At the MACE-MPA-0 (machine-learned potential) level, tetragonal MnPt7 in No. 139 shows a volume of 15 Å^3/atom.
According to DFT-PBEsol, Sr2Au2PAs in P-6m2 has a volume of 23 Å^3/atom.
At the r²SCAN+D3(BJ)-ATM level, tetragonal Li2LaGaO4 in No. 121 shows a volume of 11 Å^3/atom.
At the DFT-r2SCAN level, orthorhombic CaPd2Zn2 in No. 69 shows a volume of 19 Å^3/atom.
At the mBEEF level, MgHfZnGa in Pmmm (+2.25% biaxial strain in the (010) plane) shows a volume of 18 Å^3/atom.
According to DFT-HSE06, hexagonal NaCuS in No. 194 has a volume of 18 Å^3/atom.
At the DFT-r2SCAN level, monoclinic K2ThSnSeS3 in No. 6 shows a volume of 29 Å^3/atom.
According to HISS, monoclinic CrRh2 in No. 12 (remark: doubtful) has a volume of 14 Å^3/atom.
At the DFT-r2SCAN level, monoclinic Rb6Au2IBr3 in No. 5 shows a volume of 43 Å^3/atom.
According to DFT-PBEsol, GdTaO4 in P2/c (-2% biaxial strain in the (001) plane) has a volume of 12 Å^3/atom. In the lab, unstrained GdTaO4 (P2/c) shows a volume of 12.61 Å³/atom (diffraction).
At the DFT-r2SCAN level, tetragonal HfTaIn4 in No. 123 (under biaxial strain of -1% in the (001) plane) shows a volume of 22 Å^3/atom.
According to DFT-PBEsol, tetragonal MnIr4 in No. 87 (remark: not the ground state) has a volume of 14 Å^3/atom.
According to r²SCAN+D3(BJ), SrCaRuH6 in F-43m has a volume of 11 Å^3/atom.
According to DFT-PBEsol, trigonal Pb2BO3Br in No. 150 has a volume of 20 Å^3/atom.
According to vdW-DF3-opt2, InAl3P4 in Amm2 (at 1.5 GPa) has a volume of 21 Å^3/atom.
According to DFT-r2SCAN, orthorhombic ordered Ba0.5Ca0.5F2 in No. 36 has a volume of 18 Å^3/atom.